Simulation summary

formula	symmetry	system	functional	result	expt.
sodium niobium oxide Na5NbO5	C2/c	-	r2SCAN	phononic thermal conductivity κ_ph parallel to the crystallographic a axis at 300 K from the BTE at the r2SCAN level 3.62 W/m-K; κ_ph(300 K) parallel to b from the Peierls–Boltzmann equation at the r²SCAN level 2.77 W/m-K; lattice thermal conductivity along the c axis at 300 K (BTE, r2SCAN) 3.08 W/m-K; MFP below which phonons contribute 50% of κ_lat at 300 K (r²SCAN, BTE) 17.0 nm; average lattice thermal conductivity κ_L at 300 K without isotope scattering (Boltzmann transport equation, r2SCAN) 3.21 W/m-K; Γ_4ph/Γ_total of heat-carrying phonons at 300 K (r2SCAN, BTE) 8.0 %	-
AgCNTe	R3m	-	HSE06	net spin moment 0.00 Bohr magnetons per atom	-
barium zinc oxide Ba2ZnO3	Immm	without spin polarization	r2SCAN+rVV10	volume 17.4 A^3/atom	Ba2ZnO3 (C2/c): volume = 17.36 Å³/atom (diffraction)
hafnium telluride HfTe3	P21/m	-	the Boltzmann equation for a metal (on r2SCAN's electron-phonon coupling, with PBEsol's spin-orbit correction)	electron λ_mfp (300 K, r2SCAN, any SOC correction applied) 3.7 nm; phonon contribution to the electrical resistivity at 300 K at the r2SCAN level, with any spin-orbit coupling (SOC) correction included 100.21 μΩ·cm; line resistivity at 8 nm linewidth and 300 K (square cross-section, r2SCAN with any spin-orbit coupling correction) 51.0 μΩ·cm; Drude momentum relaxation time of electrons at 300 K in r2SCAN, with any spin-orbit coupling correction included 5.4 fs; maximum-to-minimum directional resistivity ratio 43.96; lowest principal resistivity ρ_min at 300 K (phonon scattering only) 46.43 μΩ·cm	-
KMgBO3	P213	-	HSE06	E_form -2.51 eV/atom	-
Mo2Te3Se	P3m1	-	phonons at Γ and the response to a field (r2SCAN+rVV10)	total (electronic + ionic) dielectric constant passed to AMSET 16.1; effective polar-mode energy E_po 30 meV	-
Re2SeS3	P-1	-	r2SCAN's bands fitted to HSE06's (with spin-orbit coupling)	HSE06 band gap of the underlying bands, including spin–orbit coupling 1.48 eV	-
zirconium germanide Zr2Ge	I4/mcm	(111) surface	PBEsol	surface energy γ 2.12 J/m²	-
barium gallium oxide Ba4GaO	P21/m	(010) surface	r2SCAN	vacuum work function 2.05 eV	-
strontium lanthanum niobium oxide Sr3LaNb3O12	R3	-	HSE06	theoretical direct band gap 4.88 eV; theoretical E_g (with SOC) 4.72 eV	-
barium tin arsenide Ba4SnAs4	P42/nmc	-	r2SCAN+rVV10	compression modulus 40 GPa	-
scheelite-type HfGeO4	-	-	r2SCAN+rVV10	shear modulus 106 GPa; Young's modulus 278 GPa	-